compound & space group & case & method & remark & result & experiment \\
\hline
BaSb2Xe5F22 & Fmmm, #69 & CB electrons & r²SCAN + SOC & - & 300 K Seebeck coefficient when doped to 1e+18 carriers per cubic centimeter -535 μV K⁻¹; 300 K Seebeck coefficient when doped to 1e+19 carriers per cubic centimeter -339 μV K⁻¹; 300 K Seebeck coefficient when doped to 1e+20 carriers per cubic centimeter -158 μV K⁻¹; 300 K Seebeck coefficient when doped to 1e+21 carriers per cubic centimeter -26 μV K⁻¹ & - \\
Pt3Ge & I4/mcm, #140 & - & r²SCAN + SOC & The undoped crystal's own electrons and holes change the coefficient by 10 μV/K or more up to 10²¹ per cm³ at 300 K, up to 10²¹ at 600 K and up to 10²¹ at 900 K, and the second set's often at heavier doping and lower temperature too. Those values hang on the overlap, and on giving electrons and holes the same relaxation time. HSE06 gives these bands no gap & electrical conductivity per relaxation time σ/τ of the undoped material at room temperature 35 ×10¹⁸ per Ω m s; electrical conductivity per relaxation time σ/τ of the undoped material at 600 K 46 ×10¹⁸ per Ω m s; electrical conductivity per relaxation time σ/τ of the undoped material at 900 K 58 ×10¹⁸ per Ω m s & - \\
RbPdAlF6 & Pnma & - & r²SCAN & - & root mean square displacement (RMSD) of Rb along the crystallographic a axis at 298 K 0.171 angstrom; Rb rms displacement from equilibrium along b, ⟨u_b²⟩^(1/2), at 298 K 0.224 angstrom; u_rms,∥c(Rb, 298 K) 0.145 angstrom; root mean square displacement (RMSD) of Pd along the crystallographic a axis at 298 K 0.091 angstrom; Pd rms displacement from equilibrium along b, ⟨u_b²⟩^(1/2), at 298 K 0.089 angstrom; u_rms,∥c(Pd, 298 K) 0.089 angstrom & - \\
MoInCaF6 & P-31c, #163 & - & r²SCAN+U & - & highest lattice vibrational frequency 503 cm^-1; ω_LO,max at Γ 503 cm^-1 & - \\
CdMg3O4 & Pmn21, #31 & p-type transport & HSE06 + SOC & - & 300 K Seebeck coefficient when doped to 1e+18 carriers per cubic centimeter 725 μV K⁻¹; 300 K Seebeck coefficient when doped to 1e+19 carriers per cubic centimeter 527 μV K⁻¹; 300 K Seebeck coefficient when doped to 1e+20 carriers per cubic centimeter 330 μV K⁻¹; 300 K Seebeck coefficient when doped to 1e+21 carriers per cubic centimeter 146 μV K⁻¹ & - \\
Ba4HfRu3O12 & R-3m & - & r²SCAN and PBEsol+U & - & high-frequency dielectric constant 9.52; optical refractive index 3.08; refractive index anisotropy (Δn) 1.257; electronic polarizability 49.4 Å³ per formula unit & - \\
ZnAg2SiO4 & Pc, #7 & - & r²SCAN & - & high-frequency dielectric constant 4.05; phonon contribution to the static permittivity 5.42; optical refractive index 2.01; refractive index anisotropy (Δn) 0.017; below-gap reflectance 0.113; electronic polarizability 12.5 Å³ per formula unit & - \\
wurtzite-stannite Cu2CdGeS4 & Pmn21 & - & r²SCAN & - & Fröhlich polaron constant α of conduction electrons 0.256; electron polaron stabilization energy 8.1 meV; electron-polaron mass m_pol 0.16 m_e; Fröhlich polaron coupling constant for holes 0.584; E_b (hole polaron) 19 meV; average LO phonon energy 32 meV & - \\
Al2PbO4 & Ama2, #40 & - & r²SCAN & - & average volume per atom 14.2 Å³ per atom & volume = 14.14 Å³/atom (diffraction) \\
Ag6SbAsS6 & R3 & holes & HSE06 + SOC & - & 900 K Seebeck coefficient when doped to 1e+18 carriers per cubic centimeter 564 μV K⁻¹; 900 K Seebeck coefficient when doped to 1e+19 carriers per cubic centimeter 367 μV K⁻¹; 900 K Seebeck coefficient when doped to 1e+20 carriers per cubic centimeter 181 μV K⁻¹; 900 K Seebeck coefficient when doped to 1e+21 carriers per cubic centimeter 47 μV K⁻¹ & - \\
Zn3MgO4 & Cm, #8 & CB electrons & r²SCAN + SOC & - & 300 K Seebeck coefficient when doped to 1e+18 carriers per cubic centimeter -316 μV K⁻¹; 300 K Seebeck coefficient when doped to 1e+19 carriers per cubic centimeter -138 μV K⁻¹; 300 K Seebeck coefficient when doped to 1e+20 carriers per cubic centimeter -38 μV K⁻¹ & - \\
Ba3Ir2O9 & R-3c & at 300 K & r²SCAN & - & phonon thermal conductivity 2.0 W/(m K); lattice thermal conductivity without isotope scattering 2.0 W/(m K); lattice thermal conductivity at a grain size of 100 nm 1.6 W/(m K); phononic thermal diffusivity 0.88 mm²/s; constant-volume heat capacity 2.29 MJ/(m³ K); heat-capacity-weighted anharmonic phonon linewidth as a percentage of frequency 1.9 & - \\
MgCd2O3 & P-3m1 & - & r²SCAN & without LO-TO splitting & top zone-centre optical mode 521 cm^-1 & - \\
RuPdP & F-43m & - & r²SCAN & - & T_c assuming an effective Coulomb repulsion μ* of 0.10 0.00 K; T_c assuming an effective Coulomb repulsion μ* of 0.16 0.00 K & - \\
CuMgScSe3 & Cmcm & - & r²SCAN & - & constant-volume specific heat (Cv, 298 K) 0.387 kJ/(kg K) & - \\
MnP-type RhSb & - & - & r²SCAN & - & root mean square displacement (RMSD) of Rh along the crystallographic a axis at 298 K 0.074 angstrom; Rh rms displacement from equilibrium along b, ⟨u_b²⟩^(1/2), at 298 K 0.080 angstrom; u_rms,∥c(Rh, 298 K) 0.074 angstrom; root mean square displacement (RMSD) of Sb along the crystallographic a axis at 298 K 0.070 angstrom; Sb rms displacement from equilibrium along b, ⟨u_b²⟩^(1/2), at 298 K 0.069 angstrom; u_rms,∥c(Sb, 298 K) 0.070 angstrom & - \\